Calculated properties

With r2SCAN, we obtain for Sc₂Pt₂In (space group P4/mbm, #127) a volume of 19 Å³/atom.
Calculations on NiPtCu12 (space group P-1) with HSE12s yield a volume of 12 Å³/atom.
Calculations on Ni₆SnTe₂ (space group I4mm, #107) with MACE-MPA-0 (machine-learned potential) yield a volume of 15 Å³/atom.
With BEEF-vdW, we obtain for NbMo8 (space group I4/mmm) a volume of 16 Å³/atom.
Calculations on CaNbB4 (space group P6/mmm) with r2SCAN+D3(BJ) yield a volume of 10 Å³/atom.
With SevenNet-l3i5+D3(BJ) (machine-learned potential), we obtain for Mg₂SeI₂ (space group P3̄m1, #164) a volume of 28 Å³/atom.
Calculations on Ga₂In₂P₃As (space group Cmm2, #35) with HSE06 yield a volume of 23 Å³/atom.
Calculations on ZnSe (space group Pmmn) with PET-OMAD-S (machine-learned potential) yield a volume of 24 Å³/atom. Experiment gives ZnSe (F-43m) a volume of 22.76 Å³/atom (diffraction).
Calculations on Sc₃Ag₃Te₂Se₄ (space group C2/m, #12) with r2SCAN yield a volume of 23 Å³/atom.
With PBEsol, we obtain for SrB2C2 (space group I4/mcm) a volume of 12 Å³/atom.
Calculations on IrRh (space group Pmmn, #59) with PBEsol yield a volume of 14 Å³/atom.
Calculations on CaBiTe2Br (space group C2/m) with r2SCAN yield a volume of 37 Å³/atom.
Calculations on CuAg3Sb4S8 (space group Pm) with PBEsol yield a volume of 22 Å³/atom.
Calculations on MnGaAl2 (space group I4/mmm) with PBEsol yield a volume of 14 Å³/atom.
With r2SCAN, we obtain for Sr₂BiF₂ (space group I4/mmm, #139) a volume of 24 Å³/atom.
Calculations on In2TeSe (space group R-3m) with PBEsol yield a volume of 27 Å³/atom.